First-principles data

formula & space group & method & remark & calculated band gap E_g [eV] & observed \\
\hline
Bi2SrTe4 & R-3m & r²SCAN+rVV10 & - & 0.89 & - \\
post-perovskite MgGeO3 & Cmcm & HSE & - & 4.70 & MgGeO3 (Pbca): optical gap 5.68 eV (polycrystal, 295 K, diffuse reflectance) \\
Nb12O29 & C2/m & HSE & - & 0.00 & - \\
PrB2O4Cl & P-1 & HSE & 4f levels left out & 6.57 & - \\
Ti2Si2O7 & C2/m & HSE & - & 3.17 & - \\
perovskite lanthanum lutetium oxide & - & an optimally tuned hybrid with spin-orbit coupling & - & 6.99 & optical gap 5.6 eV (at an unstated temperature, on a single crystal) \\
MgCu2SiTe3S & Cm & DD-r²SCANH with spin-orbit coupling & - & 1.74 & - \\
Ta36SnBa5O96 & C2 & HSE & - & 3.29 & - \\
Ta24W7Pt & Fm-3m & r²SCAN & - & 0.00 & - \\
SnAg16Si7S24 & P1 & r²SCANh & - & 2.29 & - \\
ZrZnCs2Se4 & Fddd & HSE & - & 3.45 & - \\
K4ZnAs2 & R-3m & r²SCANh & - & 1.54 & - \\
Ag8InGa7Te8S8 & P1 & evGW0 & - & 1.82 & - \\
TiHf3Ba4O12 & Im-3m & HSE & - & 4.35 & - \\
In8Te12S3 & C2/c & DD-r²SCANH with spin-orbit coupling & - & 1.60 & - \\
kesterite-type CZTS & - & HSEsol & - & 1.42 & - \\
m-gallium telluride & - & HSE06+D3 & - & 1.53 & band gap 1.66 eV (298 K) \\
Ag2HgSnTe3S & Cm & HSE & - & 0.52 & - \\
GaZnPS & P3m1 & HSE & - & 2.09 & - \\
RuBiO5 & P1 & HSE & - & 1.13 & - \\
Cd4CaO5 & P-6m2 & HSE & - & 1.29 & - \\
NbTi3C2 & R-3m & DFT-LDA & - & 0.00 & - \\
Cu2MgIn2S5 & Cm & DD-r²SCANH with spin-orbit coupling & - & 1.32 & - \\
sphalerite (zinc sulfide) & - & G0W0 with spin-orbit coupling & - & 3.68 & band gap 3.54 eV (sphalerite, 298 K) \\